Calculated properties

| Crystal | Symmetry | Case | Functional | Remark | Result | measured |
|---|---|---|---|---|---|---|
| SnHfN2 | Ima2 | - | PBE | - | average electron effective mass 0.44 m0 | - |
| rhombohedral GaAlAsSb | R3m | -2% biaxial strain in the (0001) plane | PBE+D3(BJ) | - | strain energy 8.635 meV/atom; average in-plane stress (tensile positive) -2.730 GPa | - |
| 3C-SiC | - | - | r2SCAN | - | volume 10.3 Å3/atom | volume = 10.35 Å³/atom (diffraction) |
| rhombohedral NaAuBr$_2$ | R$\bar{3}$m | - | GW (G0W0@PBE) | - | calculated direct band gap 2.173 eV | - |
| cubic Lu$_3$ZrP$_4$ | Pm$\bar{3}$m | - | PBEsol | - | formation energy per atom -1.58 eV per atom | - |
| trigonal InAl$_3$N$_4$ | P3m1 | at 5 GPa | PBEsol | without LO-TO splitting | highest Γ-point phonon frequency 832 cm-1 | - |
| cubic CsPbBr$_3$ | Pm$\bar{3}$m | - | r2SCAN | - | volume 41.8 Å3/atom | volume = 40.45 Å³/atom (diffraction) |
| rhombohedral TiWCN | R3m | at 6 GPa | PBE | - | density of electronic states g(E) within roughly 0.2 eV on either side of the Fermi level 0.333 states/eV per atom; Fermi-surface average of v$_F$ 6.252 10⁵ m/s | - |
| CuPt-ordered GaAlAs$_2$ | - | - | PBE | - | a 4.068 angstrom; c-axis lattice parameter 19.92 angstrom; ρ$_{calc}$ 4.303 g cm⁻³; avg. NN distance r$_{NN}$ 2.487 angstrom; shortest bond length from As to its first coordination sphere 2.484 angstrom; distance from As to its farthest first-shell neighbor 2.500 angstrom | - |
| hexagonal WMoN$_2$ | P6$_3$/mmc | - | optB88-vdW | doubtful: it includes the strain energy of another functional's geometry | configurational energy relative to the ordered P3m1 structure containing 6% unlike pairs -44.42 meV/atom | - |
| Tl3I2Br | P-6m2 | - | GLLB-SC | - | hole eff. mass (directional harmonic avg.) 0.437 m0 | - |
| rhombohedral SnGeTe$_2$ | R$\bar{3}$m | -1% uniaxial strain along [11-20] | PBEsol | - | volume 28.2 Å3/atom | - |